First-principles data

crystal & symmetry & case & theory & remark & calculated smallest valence-to-conduction band separation at the same k-point [eV] & measured \\
\hline
Cs$_{2}$ZnGe$_{3}$S$_{8}$ & P2$_{1}$/c & after r2SCAN+rVV10 structural relaxation & G0W0@HSE06 & it relaxed far from the starting structure & 4.27 & - \\
uranous oxide (UO$_{2}$) & Fm$\bar{3}$m & - & PBE0 & - & 3.25 & band gap 2.0 eV (fluorite) \\
rhombohedral bismuth(III) iodide & - & after r2SCAN+rVV10 structural relaxation & B3LYP & it relaxed far from the starting structure & 3.47 & smallest direct gap 1.96 eV (single crystal, spectroscopic ellipsometry) \\
cubic cadmium thioindate & - & - & HSE06+D3 & - & 2.62 & smallest direct gap 2.5 eV (300 K, reflectivity) \\
Nb$_{3}$Se$_{5}$Cl$_{7}$ & P2$_{1}$/m & - & r²SCANh & - & 2.10 & band gap 1.49 eV (monoclinic, 300 K) \\
Pb$_{4}$(BO$_{3}$)$_{2}$(SO$_{4}$) & P2$_{1}$/c & r²SCAN-relaxed geometry & PBE0 & - & 5.10 & band gap 4.03 eV (monoclinic) \\
Na$_{3}$Li(SO$_{4}$)$_{2}$·6H$_{2}$O & R3c & - & vdW-DF3-opt2 & - & 5.19 & - \\
BaAg$_{2}$SnS$_{4}$ & I222 & - & hybrid DFT (HSE06) & - & 2.12 & - \\
Ba$_{4}$Ga$_{4}$SnSe$_{12}$ & P$\bar{4}$2$_{1}$c & after r2SCAN+rVV10 structural relaxation & G0W0@HSE06 & - & 3.08 & band gap 2.16 eV (tetragonal) \\
LBO (LBO) & - & r²SCAN-relaxed geometry & LAK & - & 7.16 & band gap 7.78 eV (298 K, direct) \\
antifluorite dimagnesium stannide & Fm$\bar{3}$m & - & r²SCANh & - & 2.42 & smallest direct gap 1.2 eV \\
X2-Y2SiO5 & C2/c & - & PBE0 & - & 7.21 & optical gap 6.69 eV (8 K) \\
iron thiophosphate (FePS$_{3}$) & C2/m & after r2SCAN+rVV10 structural relaxation & hybrid DFT (HSE06) & - & 2.71 & - \\
dicalcium germanide (Ca$_{2}$Ge) & Pnma & r²SCAN-relaxed geometry & G0W0@PBE & - & 0.85 & - \\
Tl6SI4 & P4/mnc & on the r2SCAN+rVV10 structure & r²SCAN0 & - & 2.86 & band gap 2.04 eV (direct) \\
TaCl5 & C2/m & - & LAK & - & 3.17 & - \\